## lead selenide (space group Cmcm, No. 63), -1.2% uniaxial strain parallel to [100]
rev-vdW-DF2 results
remark: without LO-TO splitting
highest optical phonon frequency at Γ: 132 cm^-1

## TiTaNb₂Co₄ (space group Amm2, No. 38)
PET-OMat-S (machine-learned potential) results
remark: without LO-TO splitting
highest optical phonon frequency at Γ: 264 cm^-1

## ordered CoNiGe₀.₅Si₁.₅ (space group Pm, No. 6)
MACE-MPA-0 (machine-learned potential) results
remark: without LO-TO splitting
highest optical phonon frequency at Γ: 374 cm^-1

## rhombohedral potassium niobate (space group R3m, No. 160)
GGA-PBEsol results
remark: without LO-TO splitting
highest optical phonon frequency at Γ: 568 cm^-1
experiment: highest zone-centre phonon = 600 cm⁻¹ (A1(TO) frequency)

## ordered Hf₀.₅Zr₀.₅Se₂ (space group P4̄m2, No. 115)
PET-OMAD-S (machine-learned potential) results
remark: without LO-TO splitting
highest optical phonon frequency at Γ: 236 cm^-1

## 1T-HfSe2 (space group P-3m1), +0.8% biaxial strain in the (0001) plane
PET-OMAD-S+D3(BJ) (machine-learned potential) results
remark: without LO-TO splitting
highest optical phonon frequency at Γ: 221 cm^-1

## CuAl (space group P-6m2), -1.5% uniaxial strain along [0001]
PET-OMAD-S (machine-learned potential) results
remark: without LO-TO splitting
highest optical phonon frequency at Γ: 317 cm^-1

## Pb3Sn (space group C2/m)
WC results
remark: without LO-TO splitting
highest optical phonon frequency at Γ: 99 cm^-1

## Hg₆S₃Se₂Te (space group P3m1, No. 156)
Stillinger-Weber (force field) results
remark: without LO-TO splitting
highest optical phonon frequency at Γ: 338 cm^-1

## KMgLuH₆ (space group P3m1, No. 156)
SevenNet-0 (machine-learned potential) results
remark: doubtful: it relaxed to a cell whose proportions differ from the given one's by over 8%; without LO-TO splitting
highest optical phonon frequency at Γ: 1560 cm^-1

## monoclinic NaOH (space group P21/m), -3% uniaxial strain along [100], other dimensions held
GGA-PBE results
remark: without LO-TO splitting
highest optical phonon frequency at Γ: 3719 cm^-1

## ordered Ca₀.₅Sr₀.₅ZrO₃ (space group P4/mmm, No. 123)
MACE-MPA-0 (machine-learned potential) results
remark: without LO-TO splitting
highest optical phonon frequency at Γ: 798 cm^-1